cubic IrSi2 (No. 225) was studied in BEEF-vdW, where its volume equals 15.6 Å³ per atom.

Within PBE+U, hexagonal Gd3Cu8Ga4 (No. 186) is found to have a volume of 16.7 Å³ per atom.

Within DFT (r2SCAN), kyanite (Al2SiO5) (-1.2% biaxial strain in the (100) plane) is found to have a volume of 9.0 Å³ per atom. Experiment gives unstrained Al2SiO5 (P-1) a volume of 9.14 Å³/atom (diffraction).

cubic MgCoAl4O8 (No. 216) was studied in DFT (PBEsol), where its volume equals 9.5 Å³ per atom.

Within DFT (r2SCAN), rutile niobium dioxide is found to have a volume of 11.8 Å³ per atom. Experiment gives NbO2 (I41/a) a volume of 11.71 Å³/atom (diffraction).

Within DFT (r2SCAN), rhombohedral Pt4GeS5 (No. 166) is found to have a volume of 16.2 Å³ per atom.

trigonal ordered Cs0.5K0.5GeBi (No. 156) was studied in DFT (LDA), where its volume equals 33.8 Å³ per atom.

Within DFT (r2SCAN), orthorhombic GeSiCSn (No. 25) is found to have a volume of 18.4 Å³ per atom.

Within DFT (LDA), Ag3NbS3Se (R3m) is found to have a volume of 25.2 Å³ per atom.

Within hybrid DFT (HSE06), Zn5Sc3 (Cmmm) is found to have a volume of 17.9 Å³ per atom.

orthorhombic LiCa5Cd5Sn (No. 44) was studied in hybrid DFT (HSE06), where its volume equals 27.1 Å³ per atom.

Within PET-MAD-S 1.6 (machine-learned potential), rhombohedral ordered Hf1.5Zr1.5N (No. 155) (at 9 GPa) is found to have a volume of 16.6 Å³ per atom.